Simulation summary

## SnGe3Te4 (R-3m), ε_biax = +2.4% in the (10-10) plane
r2SCAN meta-GGA results
computed Eg: 0.00 eV

## FeCo2Ni (P-6m2)
GGA-PBEsol results
E_form: 0.04 eV per atom

## Ba2ZnN2 (I4/mmm)
r2SCAN meta-GGA results
remark: doubtful
harmonic average of the effective mass of holes over crystal directions: 0.687 m_0

## AlGaZnO4 (R3m), -3% uniaxial strain along [11-20]
GGA-PBE results
mean ε_trans: 1.203 %

## Bi2Te3 (R-3m), ε_biax = -2% in the (0001) plane
PBE+D3(BJ) results
harmonic average of the effective mass of holes over crystal directions: 0.068 m_0
strain-induced change in total energy: 5.486 meV/atom
average in-plane stress (σxx + σyy)/2 (tensile > 0): -1.337 GPa
measured: unstrained Bi2Te3 (R-3m): hole mass = 0.21 m_e (300 K)

## H2MnO2 (C2/m)
rev-vdW-DF2 results
unit-cell parameter a: 5.721 Å
cell length b: 3.317 Å
lattice parameter c: 4.625 Å
volumetric mass density: 3.365 g/cm³
mean nearest-neighbour distance: 1.222 Å
∠(a, c) of the conventional cell: 90.21 degrees
measured: H2MnO2 (P-3m1): density = 3.26 g/cm³ (298 K)

## CdCl2 (R-3m), ε_biax = +3% in the (0001) plane
PBE+D3(BJ) results
unit-cell parameter a: 3.973 Å
lattice parameter c: 16.93 Å
volumetric mass density: 3.946 g/cm³
mean nearest-neighbour distance: 2.679 Å
min. Cl–1NN distance: 2.679 Å
maximum distance from Cl to its first-shell neighbors: 2.679 Å
measured: unstrained CdCl2 (CdCl2 type, R-3m): a = 3.854 Å; unstrained CdCl2 (R-3m): density = 4.05 g/cm³ (298 K)

## anatase TiO2, lattice parameters set to NbO2 values
GGA-PBEsol results
computed minimum vertical band gap: 2.052 eV
measured: unstrained TiO2 (anatase, I41/amd): smallest direct gap = 3.98 eV (experiment quoted from earlier work)

## Sn8Se7Te (C2/m)
rev-vdW-DF2 results
remark: doubtful: it includes the strain energy of another functional's geometry
E_form: -0.46 eV per atom

## Ta2W2Mo3 (C2/m)
GGA-PBEsol results
density of states within about 0.2 eV of the Fermi energy: 0.437 states/eV per atom

## NdAgNi6O8 (R-3)
PBE+U results
unit-cell parameter a: 8.178 Å
lattice parameter c: 9.812 Å

## MoPN3 (Amm2)
PET-OMAD-S (machine-learned potential) results
cell volume per atom: 13.3 Å³/atom

## Ge5SnN8 (Pm)
GGA-PBE results
lowest ω_opt(Γ) (< 0 if imaginary): 85.08 cm⁻¹

## Fe2Co2MnO8 (C222_1)
PBE+U results
magnetic moment per atom: 0.39 μB per atom

## IrPtGe2 (Pmn2_1), ε_biax = +0.8% in the (001) plane
r2SCAN meta-GGA results
cell volume per atom: 16.1 Å³/atom

## kesterite Cu2ZnSnSe4 (I-4), ε_biax = +1.5% in the (001) plane
GGA-PBEsol results
unit-cell parameter a: 5.744 Å
lattice parameter c: 11.10 Å
volumetric mass density: 5.688 g/cm³
mean nearest-neighbour distance: 2.428 Å
min. Se–1NN distance: 2.393 Å
maximum distance from Se to its first-shell neighbors: 2.599 Å
measured: Cu2ZnSnSe4 (tetragonal, I-4): a = 5.695, c = 11.348 Å (single crystal, grown by chemical transport); unstrained Cu2ZnSnSe4 (tetragonal, I-4): density = 5.68 g/cm³

## TiZr2NbSi4 (Pmmm)
r2SCAN meta-GGA results
remark: doubtful: it includes the strain energy of another functional's geometry
E_form: -0.47 eV per atom

## HfZr2TiO8 (C222)
r2SCAN meta-GGA results
unit-cell parameter a: 5.574 Å
cell length b: 10.42 Å
lattice parameter c: 5.580 Å
volumetric mass density: 5.502 g/cm³
mean nearest-neighbour distance: 2.012 Å
min. Ti–1NN distance: 1.966 Å

## Mg3ZnS2Se2 (I4/mmm), +1.5% uniaxial strain along [100]
r2SCAN meta-GGA results
harmonic average of the effective mass of holes over crystal directions: 0.442 m_0

## ZnSnO3 (R32), under an applied pressure of 7.5 GPa
GGA-PBEsol results
volume change: -3.950 %

## YNbO4 (P2_1/c), ε_biax = -1% in the (100) plane
DFT-LDA results
remark: doubtful
conduction-band effective mass: 0.62 m_0

## CoPdSi2 (P21)
GGA-PBE results
min. Pd–1NN distance: 2.448 Å
maximum distance from Pd to its first-shell neighbors: 2.884 Å

## HfTiV2O8 (Cmm2), uniaxial [100] strain of +2.4%
MACE-MPA-0 (machine-learned potential) results
strain-induced change in total energy: 4.836 meV/atom
uniaxial stress (tension positive): 5.867 GPa

## Hf3Nb2C5 (R-3m), +2.4% biaxial strain in the (0001) plane
GGA-PBE results
density of states within about 0.2 eV of the Fermi energy: 0.256 states/eV per atom

## ZrMoN2 (R-3m)
GGA-PBE results
density of states within about 0.2 eV of the Fermi energy: 0.546 states/eV per atom
average band velocity magnitude at EF: 4.753 10⁵ m/s

## SrHfO3 (Imma), +3% biaxial strain in the (001) plane
GGA-PBEsol results
conduction-band effective mass: 0.57 m_0

## Mg2Cd3HgTe6 (Cm)
GGA-PBE results
unit-cell parameter a: 20.24 Å
cell length b: 4.673 Å
lattice parameter c: 9.320 Å
volumetric mass density: 5.234 g/cm³
mean nearest-neighbour distance: 2.840 Å
∠(a, c) of the conventional cell: 103.3 degrees

## MoSSe (P6_3mc)
MACE-MPA-0+D3(BJ) (machine-learned potential) results
cell volume per atom: 18.8 Å³/atom

## Si6CGe5 (P3m1)
GGA-PBEsol results
density of states within about 0.4 eV of the Fermi energy: 0.083 states/eV per atom

## Pb2SnTiO6 (P4mm)
SCAN results
remark: doubtful: it includes the strain energy of another functional's geometry
E − E(P4/mmm): -30.99 meV/atom

## Sr2IrNiO6 (I4/m), at 12 GPa
GGA-PBE results
unit-cell parameter a: 5.407 Å
lattice parameter c: 7.882 Å
volumetric mass density: 7.527 g/cm³
mean nearest-neighbour distance: 2.052 Å
min. Ni–1NN distance: 1.958 Å
maximum distance from Ni to its first-shell neighbors: 1.995 Å

## LiGe2N3 (Cmc21), on the lattice of LiSi2N3
GGA-PBEsol results
harmonic average of the effective mass of holes over crystal directions: 0.683 m_0